Simulation summary

formula, symmetry, experimental value, theory, V/N [A^3/atom]
BeB2, R-3m, -, r2SCAN meta-GGA, 7
B4O3N2, P1, -, r2SCAN+rVV10, 9
Al3S4, Fd-3m, -, r2SCAN meta-GGA, 18
LaTiN2, Pmmn, -, r2SCAN meta-GGA, 14
ZnSc3N2, P63/mmc, -, r2SCAN meta-GGA, 14
CaSn3Ge4Te8, Cm, -, r2SCAN+rVV10, 29
CaDy3CrMn3B16, Pm, -, r2SCAN meta-GGA, 10
LaAsF, Cmce, -, r2SCAN meta-GGA, 22
LiCu2Si, Fm-3m, volume 12.04 Å³/atom (diffraction), DFT (PBEsol), 11
CdPt3O6, Cmmm, -, r2SCAN meta-GGA, 12
Zr4BN, Imma, -, r2SCAN meta-GGA, 18
SrIn2P2, P63/mmc, "volume 25.86 Å³/atom (90 K, diffraction)", r2SCAN+rVV10, 26
Pt3Te4, R3m, Pt3Te4 (R-3m): volume 23.21 Å³/atom (diffraction), r2SCAN+rVV10, 25
CuIn5Te8, I-4m2, -, r2SCAN+rVV10, 34
TiTa6MnFe8Sb8, F-43m, -, r2SCAN meta-GGA, 17
Cu2Pt3O8, C2/m, -, r2SCAN+U, 11
La7Mg2N8, R-3m, -, r2SCAN meta-GGA, 18
RhIr2Sn3, P63/mmc, -, r2SCAN meta-GGA, 19
Si17C18, Cm, -, r2SCAN meta-GGA, 10
Ni4Ta2O9, P-3c1, -, r2SCAN meta-GGA, 10
NiIn2O4, P4122, -, r2SCAN+U, 12
Cs3In2As3, Cmme, -, r2SCAN meta-GGA, 40
V2P2O7, C2/c, -, r2SCAN meta-GGA, 11
CuBe3GaO5, R3m, -, r2SCAN meta-GGA, 8
Pb2GaSbSe5, Pnma, -, r2SCAN meta-GGA, 29
AgB3O5, Pna21, -, r2SCAN meta-GGA, 10
CaLaC4, P4/mmm, -, r2SCAN meta-GGA, 17
AlSbSe3, Cmc21, -, r2SCAN+rVV10, 28
CaBi2O4, C2/m, -, r2SCAN meta-GGA, 18
AuGeTe3, R3m, -, r2SCAN+D4, 26
Ba2ErCl7, P21/c, "volume 27.70 Å³/atom (300 K, diffraction)", r2SCAN+rVV10, 27
CdAs2, I4122, -, r2SCAN+rVV10, 25